Simulation summary

* trigonal Ga6N5As (P31m): r²SCAN volume 13 Å³ per atom
* Ga3P2Sb (I-4m2), at 1.5 GPa: r²SCAN volume 22 Å³ per atom
* Cs2TlCl3 (Immm): PBEsol volume 38 Å³ per atom
* rhombohedral Co5FeTe6 (R-3): HSE06 volume 17 Å³ per atom
* orthorhombic HgCdCs4Br2 (Amm2): r2SCAN+SOC volume 51 Å³ per atom
* hexagonal magnesium boronitride (Mg3BN3) (P6_3/mmc), +0.75% biaxial strain in the (0001) plane: rVV10 volume 13 Å³ per atom [expt.: unstrained Mg3BN3 (P63/mmc): volume 12.46 Å³/atom (diffraction)]
* monoclinic AgRhTi (C2/c): PBEsol volume 15 Å³ per atom
* trigonal Ba3Se2Te (P-3m1): r²SCAN volume 39 Å³ per atom
* orthorhombic NiAlW2 (Pmm2): optB86b-vdW volume 14 Å³ per atom
* cubic lithium hexafluorotitanate (Li2TiF6) (Fm-3m): PBEsol volume 12 Å³ per atom [expt.: Li2TiF6 (P42/mnm): volume 10.64 Å³/atom (diffraction)]
* rhombohedral FeV3Ta2 (R-3m): r2SCAN+rVV10 volume 14 Å³ per atom
* orthorhombic lead disulfide (PbS2) (Pbcn): MACE-MPA-0 (machine-learned potential) (remark: doubtful) volume 27 Å³ per atom